C14H16N6NiO4S2 (P-1): theory against experiment

Volume
- calculated, r²SCAN+rVV10: 10.22 Å³/atom
- measured: 11.07 Å³/atom (123 K, diffraction)